Calculated properties

BaPbHf₂O₆ [P4/mmm, tetragonal] by HSE06@PBE => computed bandgap 4.89 eV
PdAu [R3̄m, rhombohedral], +0.8% isotropic strain within the (0001) plane by PET-MAD-S 1.6 (machine-learned potential) => frequency of the lowest Γ-point optical mode (negative values denote imaginary frequencies) 96.13 1/cm
LaSc2BiO6 [R32] by MACE-MPA-0 (machine-learned potential) => frequency of the lowest Γ-point optical mode (negative values denote imaginary frequencies) -112.3 1/cm
TaTiCo₆ [P4/mmm, tetragonal] by DFT-LDA (remark: doubtful) => atomic volume 11.0 A^3/atom
NiZnSn₂ [P3̄m1, trigonal], (0001)-plane biaxial strain: -3%, cell clamped out of plane by SevenNet-l3i5 (machine-learned potential) => frequency of the lowest Γ-point optical mode (negative values denote imaginary frequencies) 109.8 1/cm
Tl2O3 [R-3c] by DFT-LDA => bulk elastic modulus 130 GPa [experimental value: Tl2O3 (cubic bixbyite-type, Ia-3): bulk modulus 156 GPa (300 K, high-pressure angle-dispersive powder XRD)]
SnSi₅ [P3m1, trigonal] by PET-MAD-S 1.6 (machine-learned potential) (remark: without LO-TO splitting) => maximum zone-center phonon frequency (no LO-TO splitting) 494 1/cm
MnPtNiGe [F4̄3m, cubic] by MACE-MPA-0 (machine-learned potential) => formation enthalpy -0.25 eV/atom
tiemannite (HgSe) by SevenNet-0 (machine-learned potential) => polycrystalline longitudinal sound velocity 2.679 km s⁻¹, isotropic aggregate VS 1.100 km s⁻¹, Debye temperature derived from elastic moduli 118.2 K [experimental value: Debye temperature 151 K (zincblende, from elastic constants, low-temperature limit)]
TiMoN2 [R-3m] by DFT (PBEsol) => atomic volume 9.6 A^3/atom
Al₅Co₂MnPtAu [Pm, monoclinic], fixed Al₅Co₂MnPtNi cell by DFT (PBEsol) => DOS within ~0.2 eV of EF 0.512 states/eV per atom, near-EF spin polarization -0.05 %, largest local spin magnetic moment μ_spin 0.973 Bohr magnetons
Sc₄GaN₅ [Immm, orthorhombic], fixed Sc₄InN₅ cell by SevenNet-0 (machine-learned potential) => Hill-averaged shear modulus GH 93.76 GPa, E_Hill 237.1 GPa, Poisson's ratio (Hill) 0.265, polycrystalline longitudinal sound velocity 8.055 km s⁻¹, isotropic aggregate VS 4.558 km s⁻¹, Debye temperature derived from elastic moduli 663.6 K
CsInHf2O6 [P4/mmm] by DFT (PBE) => unit cell dimension a 4.176 Å, c-axis length 8.184 Å, mass per unit volume 8.151 g/cm^3, average nearest-neighbor distance 2.213 Å
Pb₂HfZrO₆ [P4mm, tetragonal], -1% isotropic strain within the (100) plane by PET-OMat-S (machine-learned potential) => atomic volume 14.5 A^3/atom
KLaHf₂O₆ [I4̄2m, tetragonal], ε_[001] = -1.5%, uniaxial by DFT (PBEsol) => ⟨ε⊥⟩ 0.439 %
KZn₂BO₃Cl₂ [R32, rhombohedral], (0001)-plane biaxial strain: +1.6%, cell clamped out of plane by DFT (PBEsol) => strain energy 3.243 meV per atom
K₂SbNbO₆ [Pm, monoclinic] by PBE0@PBE => computed bandgap 3.20 eV
NbRe [Cmmm, orthorhombic] by PET-OMat-S (machine-learned potential) => atomic volume 16.5 A^3/atom
CoFe₂O₄ [Fd3̄m, cubic] by PBE+U => largest local spin magnetic moment μ_spin 4.210 Bohr magnetons
In₂AuCl₃ [P3̄m1, trigonal], at a pressure of 3 GPa by DFT (PBEsol) (remark: doubtful) => unit cell dimension a 4.177 Å, c-axis length 9.657 Å
Li₂BiNbSe₆ [P4/m, tetragonal], at a pressure of 2 GPa by CHGNet 0.3.0 (machine-learned potential) => atomic volume 26.0 A^3/atom
Ga₃PO₇ [R3m, rhombohedral] by DFT (PBE) (remark: doubtful) => orientationally averaged effective hole mass (harmonic average) 3.485 mₑ
Ge₂SiC [P4̄m2, tetragonal], -2% isotropic strain within the (100) plane by DFT (r2SCAN) => DOS within ~0.2 eV of EF 0.050 states/eV per atom, strain energy 11.49 meV per atom, half-trace of the in-plane stress tensor (compression negative) -5.561 GPa
Ge2N2O [Imm2] by DFT (PBE) => formation enthalpy -0.50 eV/atom